C6H12N2O8 (P21/c): calculated and measured properties

Volume
- calculated, r²SCAN+rVV10: 8.96 Å³/atom
- expt.: 9.42 Å³/atom (300 K, diffraction)
- expt.: 9.44 Å³/atom (300 K, diffraction)